Simulation summary

Compound, Symmetry, System, measured, Theory, Calculated band gap [eV]
CsTlTiCl₆, "P3m1, trigonal", -, -, HSE06, 3.35
Co₆Cd₂CN, "P4/mmm, tetragonal", -, -, PBE, 0.00
CsPbI₃, "Pm-3m, cubic", lattice fixed to that of RbPbI₃, -, GW (G0W0 from PBE), 1.88
WMoO₆, "P4cc, tetragonal", -, -, RPBE, 0.84
ZrS₂, "P-3m1, trigonal", lattice fixed to that of TiS₂, "unstrained ZrS2 (1T octahedral layered, P-3m1): band gap 1.68 eV", PBE+D3(BJ), 0.00
Co₇Si₄, "P-6m2, hexagonal", "AFM, alternating (11-20) planes", -, PBE, 0.00
RuNi₃Ge₂Si₂, "Pm, monoclinic", "(001) biaxial strain, ε∥ = -3%, ε⊥ = 0", -, PBEsol, 0.00
Fe₂Co, "R32, rhombohedral", -2.25% equibiaxial strain in (0001), -, PBEsol, 0.00
InNbS3, -, "sheet, +0.75% biaxial strain in its plane", -, LDA, 0.00
NbMoS4, P-6m2, "+1% uniaxial strain along [11-20], other dimensions held", -, LDA, 0.00
HfSn2S6, C2/m, at 6 GPa, -, HSE06@PBE, 0.80
Cd₂Zn₂S₃Se, "Pm, monoclinic", -, -, PBE, 0.87
Mg2SiO4, I4/mmm, -, "Mg2SiO4 (forsterite, Pnma): band gap 8.7 eV (300 K, normal-incidence specular reflectance)", r²SCAN, 4.28
GaAl₅P₃Sb₃, "Cm, monoclinic", [010] axis strained uniaxially by -2%, -, LDA, 0.00
ScLuO3, P3m1, -, -, HSE06, 5.41
CdCl2, R-3m, -, "band gap 6.4 eV (single crystal, near-normal-incidence reflectance)", PBE0@PBE, 5.49
MgSnO₂, "P4mm, tetragonal", -, -, LDA, 1.35
BaSnPCl, "R3m, rhombohedral", lattice fixed to that of PbSnPCl, -, PBE, 0.64
A15 Mo₃Al, -, +1.2% equibiaxial strain in (001), "unstrained Mo3Al (Pm-3n): band gap 0 eV (a metal, no gap)", r²SCAN, 0.00
ZnSe, P63mc, on the lattice of ZnS, "unstrained ZnSe (hexagonal, P63mc): band gap 2.79 eV", PBEsol+D3(BJ), 1.82
SnPtS₂Se₂, "P2/m, monoclinic", -, -, GW (G0W0 from PBE), 0.77
Sn₂S₃Se, "Pm, monoclinic", -, -, GW (G0W0 from PBEsol), 1.54
Ca₂TiSnO₆, "P4/mmm, tetragonal", -, -, PBE0, 4.12
SrAg₂Al₂, "I4/mmm, tetragonal", -, -, r²SCAN, 0.00